Simulation summary

crystal & symmetry & system & method & remark & computed band gap [eV] & experiment \\
\hline
Mg2Sc2Pt3 & R-3m & - & r2SCAN+SOC & - & 0.00 & - \\
Li2O & Fm-3m & (110) surface, 11.3 Å film & DFT-HSE06 & - & 4.77 & bulk Li2O (Fm-3m): band gap = 8.0 eV (single crystal) \\
Cu2MoCl6 & R-3, No. 148 & - & HSE06+D3(BJ) & doubtful & 0.59 & - \\
ordered PbS0.75Se0.25 & P21/m, No. 11 & (001) facet, slab thickness = 11.9 Å & DFT-PBEsol & - & 0.98 & - \\
NaPbIrH6 & F-43m & (110) surface, 7.8 Å film & DFT-PBEsol & - & 1.80 & - \\
NiAu5In4 & C2/m & (110) surface, 11.8 Å film & DFT-HSE06 & - & 0.00 & - \\
TiPd4Al3 & R-3m & (11-20) surface, 6.5 Å film & DFT-PBEsol & - & 0.00 & - \\
BaSi2 & P4332, No. 212 & (001) facet, slab thickness = 15.0 Å & sX-LDA & - & 0.00 & bulk BaSi2 (Pnma): band gap = 1.24 eV (diffuse reflectance) \\